Calculated properties

Compound  Symmetry  System  Theory  Remark  Result  measured
GaBNP  P-6m2  +1% biaxial strain in the (0001) plane  r2SCAN+rVV10  -  hole effective mass (harmonic mean over directions) 0.278 m_e  -
AlBNSb  No. 25  -  DFT-PBE  -  mean atomic volume 15.0 Å3/atom  -
PbS6SnTi2  No. 123  -  MACE-MPA-0 (machine-learned potential)  -  mean atomic volume 21.2 Å3/atom  -
Cr2HfW2Zr  No. 44  +0.8% uniaxial strain along [010]  DFT-PBEsol  -  maximum first-shell bond length around tungsten 2.657 angstrom; mean lateral strain ε_lat -0.268 %  -
Hf3Co3Ge2Si  P-6  -  DFT-r2SCAN  doubtful  net magnetization 0.14 μB/atom  -
C3Si2Ta  No. 8  -  DFT-PBE  doubtful: it includes the strain energy of another functional's geometry  enthalpy of formation 0.52 eV/atom  -
Pb2ZrHfO6  Fm-3m  -  mBJ  -  electron band mass 0.34 m_e  -
MoAl3  I4/mmm  -  WC  -  density of states within about 0.2 eV of the Fermi energy 0.788 states/eV per atom; mean Fermi speed 3.006 10⁵ m/s  -
Mo3Nb  No. 123  -  DFT-PBEsol  -  calculated band-gap energy 0.00 eV  -
rutile O2W  No. 136  -  PET-MAD-S 1.6 (machine-learned potential)  -  mean atomic volume 11.0 Å3/atom  O2W (P21/c): volume = 11.09 Å³/atom (diffraction)
AsB6P5  No. 8  -  PET-OMAD-S (machine-learned potential)  without LO-TO splitting  highest-frequency Γ mode without LO–TO splitting 789 cm-1  -
β-quartz O2Si  -  +4.5% biaxial strain in the (0001) plane  MS2  -  calculated band-gap energy 5.68 eV  unstrained O2Si (phase not stated): band gap = 9.0 eV (300 K)